Computed values

r2SCAN run on Ni3Ag3In2 in R3m, under 3 GPa pressure finished: lattice parameter along the a axis = 4.392 Å, lattice constant c = 21.74 Å, calculated density = 10.00 g/cc, average nearest-neighbor distance ⟨dNN⟩ = 2.582 Å, mean bond length between the Ag site and its 8 nearest neighbours = 2.743 Å
LDA run on CsMnBi in P4/nmm finished: calculated direct gap Eg,dir = 0.505 eV
PBE run on Pb2GaSbO6 in P4/mmm finished: conduction-band effective mass = 0.21 m0
r2SCAN run on BaSrNiWO6 in F-43m, +0.8% strain applied along the [001] axis finished: calculated density = 7.316 g/cc, average nearest-neighbor distance ⟨dNN⟩ = 2.120 Å, shortest Sr–neighbor distance in the first coordination shell = 2.819 Å, maximum first-shell bond length around strontium = 2.833 Å, mean ε_trans = -0.243 %
PBE run on SiWO5 in I4mm (remark: without LO-TO splitting) finished: maximum zone-center phonon frequency (no LO-TO splitting) = 1062 cm^-1
PBE run on PtPd2 in P-3m1 finished: N(E) within ~0.2 eV of EF = 2.035 states/eV per atom, average Fermi velocity = 2.931 10⁵ m/s
LDA run on CaPbNb2O6 in P4/mmm (remark: doubtful: it includes the strain energy of another functional's geometry) finished: enthalpy of formation = -2.67 eV atom⁻¹
HSE06@PBE run on ordered In0.5Al0.5P in R3m, lattice fixed to that of GaAlP2 finished: calculated electronic band gap = 1.79 eV [lab value: In0.5Al0.5P (alloy, F-43m): smallest direct gap = 2.61 eV (film, 6e+17 carriers per cm³, p-type cladding layer in laser structure, photoreflectance)]
PET-OMat-S (machine-learned potential) run on ordered In0.75Ga0.25 in Cmmm, -1.5% isotropic strain within the (100) plane finished: E(ε) − E(0) = 1.336 meV atom⁻¹, average in-plane stress (tensile positive) = -0.541 GPa
PBE run on HfGeSiN4 in Cm, -2.4% isotropic strain within the (001) plane finished: maximum first-shell bond length around hafnium = 2.227 Å, out-of-plane strain ε⊥ for the (001) orientation = 1.708 %
AM05 run on Th5Sb3 in P63/mcm, under 2 GPa pressure finished: N(E) within ~0.4 eV of EF = 1.101 states/eV per atom
HSE06@PBE run on calcite-type GaBO3, +3% isotropic strain within the (10-10) plane finished: calculated electronic band gap = 5.48 eV
rVV10 run on H2FeO2 in P-3m1 finished: mean atomic volume = 8.3 Å³/atom [lab value: H2FeO2 (Cmcm): volume = 7.45 Å³/atom (diffraction)]
r2SCAN run on TiCo2 in P63/mmc (remark: doubtful) finished: N(E) within ~0.4 eV of EF = 1.121 states/eV per atom, spin polarization near EF = -42.52 %, largest atomic spin magnetic moment = 1.411 μB
r2SCAN run on HgSO4 in Pmn21 finished: enthalpy of formation = -1.14 eV atom⁻¹ [lab value: formation enthalpy = -704.2 kJ/mol (orthorhombic, 298 K)]
PET-OMat-S (machine-learned potential) run on WPtTe4 in P2/m (remark: doubtful: it includes the strain energy of another functional's geometry) finished: enthalpy of formation = -0.05 eV atom⁻¹
GW (G₀W₀@PBE) run on InGaAl2N4 in I-4, under 7.5 GPa pressure finished: calculated electronic band gap = 3.57 eV
PBEsol run on SrAl2SnO6 in I-42m, under 4 GPa pressure finished: conduction-band effective mass = 0.32 m0
r2SCAN run on Nb3Cr2N5 in C2/m, +3.6% biaxial strain in the (100) plane finished: N(E) within ~0.2 eV of EF = 0.480 states/eV per atom, spin polarization near EF = 20.30 %, largest atomic spin magnetic moment = 2.509 μB
GFN1-xTB (tight binding) run on ordered MoSe1.5S0.5, two-dimensional crystal finished: wavenumber of the lowest-lying optical phonon at the Brillouin zone centre (negative if imaginary) = 92.14 cm^-1
PBEsol run on TiTaO4 in Cmmm, under 5 GPa pressure finished: mean atomic volume = 10.9 Å³/atom
r2SCAN+rVV10 run on Co2FeTl in Fm-3m finished: net magnetic moment μ = 1.41 Bohr magnetons per atom
SevenNet-0 (machine-learned potential) run on Cu3TeS3Cl in R3m, +1.6% (0001) biaxial strain, out-of-plane dimension fixed (remark: without LO-TO splitting) finished: maximum zone-center phonon frequency (no LO-TO splitting) = 304 cm^-1 [lab value: unstrained Cu3TeS3Cl (R3m): highest zone-centre phonon = 359 cm⁻¹ (powder, Raman)]
LAK run on B1 GeC finished: N(E) within ~0.2 eV of EF = 0.355 states/eV per atom, average Fermi velocity = 6.998 10⁵ m/s
PBEsol run on SrAl2HfO6 in I-42m finished: conduction-band effective mass = 1.16 m0
MACE-MPA-0 (machine-learned potential) run on MnGe in P213, -0.75% isotropic strain within the (001) plane finished: E(ε) − E(0) = 1.226 meV atom⁻¹, average in-plane stress (tensile positive) = -1.971 GPa
PET-OMat-S (machine-learned potential) run on CoNi3Ge2Si2 in Pm finished: polycrystalline shear modulus in the Voigt-Reuss-Hill approximation = 61.48 GPa, VRH Young's modulus = 163.1 GPa
r2SCAN run on Mn3WP2As2 in Pm (remark: doubtful: it includes the strain energy of another functional's geometry) finished: enthalpy of formation = -0.33 eV atom⁻¹
HSE06@PBE run on α-CsPbBr3, +3.6% shear deformation between [001] and [110] finished: calculated electronic band gap = 1.92 eV
PBE run on MgCo2O3 in P3m1, under 16 GPa pressure finished: net magnetic moment μ = 0.92 Bohr magnetons per atom
LDA run on ZrSiC2 in P-6m2 finished: N(E) within ~0.2 eV of EF = 0.174 states/eV per atom, polycrystalline shear modulus in the Voigt-Reuss-Hill approximation = 34.07 GPa, VRH Young's modulus = 95.38 GPa, elastic stiffness c11 = 272.4 GPa, elastic stiffness c12 = 262.7 GPa, elastic stiffness c13 = 57.89 GPa
PBEsol run on Al2Ga2PAs3 in Pm finished: lattice parameter along the a axis = 5.616 Å, b-axis lattice constant = 3.971 Å, lattice constant c = 7.946 Å, calculated density = 4.209 g/cc, average nearest-neighbor distance ⟨dNN⟩ = 2.411 Å, lattice parameter β (conventional cell) = 90.03 deg